Benchmark for Ti6O (P-31m)

Lattice constant a
- measured: 5.13 Å (diffraction)
- calculated, r2SCAN: 5.103 Å
- calculated, PBEsol: 5.05 Å

Volume
- measured: 15.43 Å³/atom (diffraction)
- calculated, WC: 14.91 Å³/atom
- calculated, HSE06: 15.04 Å³/atom
- calculated, PBEsol: 14.81 Å³/atom
- calculated, GFN1-xTB (tight binding): 15.82 Å³/atom
- calculated, LDA: 14.37 Å³/atom
- calculated, PET-OMAD-S (machine-learned potential): 14.79 Å³/atom
- calculated, r2SCAN+rVV10: 15.11 Å³/atom
- calculated, MACE-MPA-0 (machine-learned potential): 15.19 Å³/atom
- calculated, r2SCAN: 15.23 Å³/atom
- calculated, optB86b-vdW+U: 16.01 Å³/atom
- calculated, PET-OMat-S (machine-learned potential): 15.38 Å³/atom
- calculated, BEEF-vdW: 15.37 Å³/atom
- calculated, r2SCAN-L: 15.25 Å³/atom
- calculated, PET-MAD-S 1.6 (machine-learned potential): 15.37 Å³/atom

Lattice constant c
- measured: 4.74 Å (diffraction)
- calculated, r2SCAN: 4.726 Å
- calculated, PBEsol: 4.691 Å